Simulation summary

PET-OMat-S (machine-learned potential) predicts that α-tin(II) sulfide has a volume of 26 Å³/atom. In the lab, it shows a volume of 24.19 Å³/atom (diffraction).
revPBE predicts that Zn3SSe2 [Cmc21, #36] has a calculated band gap of 2.0 eV.
PET-OMat-S (machine-learned potential) gives Ni3Sn2Bi2 [C2/m, #12] a shear modulus (Hill average) of 30.99 GPa and a Young's modulus (Hill average) of 83.04 GPa.
PBE+D3(BJ) gives a free-standing 2D crystal of CrMn2O6 [Cmce, #64] (1 layer thick) a cleavage energy of 0.3 J/m2.
PBE predicts that hexagonal palladium monotelluride has a density of states within about 0.4 eV of the Fermi level of 0.520 states/eV per atom.
r2SCAN predicts that rock-salt hafnium monocarbide (110) (slab thickness = 9.9 Å) has a density of states within about 0.2 eV of the Fermi level of 0.254 states/eV per atom.
LDA gives InGaAsSb [P3m1, #156] a density of states within about 0.4 eV of the Fermi level of 0.141 states/eV per atom.
PBE+D3 gives Heusler LuCu2In [Fm-3m, #225] a density of states within about 0.2 eV of the Fermi level of 0.352 states/eV per atom and a mean Fermi velocity of 7.212 10⁵ m/s.
r2SCAN gives polar orthorhombic zirconium oxide (100) (slab thickness = 7.9 Å) an electron affinity of 3.6 eV. Experiment gives ZrO2 (phase not stated) an electron affinity of 2.4 eV.
AM05 gives ruthenium oxide [P42/mnm, #136] a density of states within about 0.4 eV of the Fermi level of 0.634 states/eV per atom.
HSE06@PBE predicts that a Ge_Al center in GaAlB4N6 [P3m1, #156] (substituted fraction x = 1/4) has a calculated widest gap near the Fermi level of 2.134 eV, a calculated gap between filled and empty levels of 1.295 eV, a net spin moment of the cell of 1 μB and a largest spin moment on one atom of 0.166 μB.
r2SCAN predicts that MoGeO4 (010) [Cmmm, #65] (slab thickness = 13.4 Å) (remark: not the ground state; doubtful: it includes the strain energy of another functional's geometry) has a surface energy of 1.0 J/m2.
PBEsol gives Sn substituting for Si in orthorhombic PtSi [Pnma] (12.5% Sn) a density of states within about 0.4 eV of the Fermi level of 0.246 states/eV per atom.
TPSS predicts that Cs2ZrI6 [Fm-3m] (remark: doubtful: it includes the strain energy of another functional's geometry) has a formation energy of -1.4 eV/atom.
PBE gives MgInAl10 [C2/m, #12] a mean distance from In to its 12 nearest neighbours of 2.970 Å and a mean distance from Mg to its 12 nearest neighbours of 2.915 Å.
PBE gives Fe8SnGeSi6 [R3, #146] a formation energy of -0.3 eV/atom.
HSEsol predicts that the (10-10) surface of Mg2CdO3 [P-3m1] (10.6 Å film) has a calculated smallest direct gap of 0.462 eV.
r2SCAN predicts that a neutral V_N center (next to 3 Hf and 3 Zr) in Hf3Zr2N5 [C2/m, #12] (periodic cell with 30 atoms) has a mean outward shift of the defect site's first shell of neighbours of 0.040 Å and a largest shift of a host atom of 0.051 Å.
optB88-vdW predicts that an Al_Si center (site 1 of 3) in SnSi3Ge4 [Cm, #8] (substituted fraction x = 1/12) (remark: doubtful: it includes the strain energy of another functional's geometry) has a substitution energy of -0.1 eV.
LDA predicts that perovskite calcium manganate (100) [Pnma, #62] (slab thickness = 5.4 Å) (remark: not the ground state; doubtful: it includes the strain energy of another functional's geometry) has a surface energy of 1.3 J/m2.
r2SCAN+D3(BJ) predicts that AlIn5Ga2Te3Se5 [Pm, #6] has a formation energy of -0.6 eV/atom.
PBEsol gives SnSi3C4 (11-20) [P3m1, #156] (slab thickness = 4.8 Å) a surface energy of 2.4 J/m2.
SCAN gives beta-moly disilicide (0001) [P6222, #180] (slab thickness = 11.0 Å) a work function of 4.2 eV. Measurements on MoSi2 (I4/mmm) find a work function of 4.73 eV.
WC gives matlockite-type lanthanum oxide chloride (100) (slab thickness = 8.3 Å) an electron affinity of 1.5 eV.
r2SCAN predicts that MoSi [P213, #198] has a density of states within about 0.2 eV of the Fermi level of 0.630 states/eV per atom.
RPBE predicts that the (001) surface of rock-salt PbSe [Fm-3m] (9.1 Å film) has an ionization potential of 4.3 eV.
PBEsol gives MoGeSi (110) [I4mm, #107] (slab thickness = 4.6 Å) a work function of 4.3 eV.
r2SCAN+D3(BJ) predicts that a free-standing 2D crystal of antimony(III) sulfide [Pnma, #62] (2 ML) has an electron affinity of 4.1 eV.
PBE gives Ni2AuAg (010) [C2/m, #12] (slab thickness = 5.5 Å) a density of states within about 0.2 eV of the Fermi level of 1.358 states/eV per atom, a spin polarisation near the Fermi level of -68.09 % and a largest spin moment on one atom of 0.676 μB.
PBEsol gives BiSbSe3 [Cc, #9] a lattice constant a of 10.50 Å, a lattice constant b of 7.449 Å, a lattice constant c of 7.257 Å, a density of 7.001 g/cm³, a mean distance to the nearest neighbour of 2.717 Å and a β of the conventional cell of 108.3 °.
PET-MAD-S 1.6 (machine-learned potential) predicts that CuInSSe [R3m, #160] has an elastic constant C44 of 10.69 GPa, a Poisson's ratio (Hill average) of 0.342, a longitudinal speed of sound in a polycrystal of 3.945 km/s, a transverse speed of sound in a polycrystal of 1.933 km/s and an elastic Debye temperature of 228.4 K.
MACE-MPA-0 (machine-learned potential) gives Li10PNCl4 [Pm, #6] a volume of 16 Å³/atom.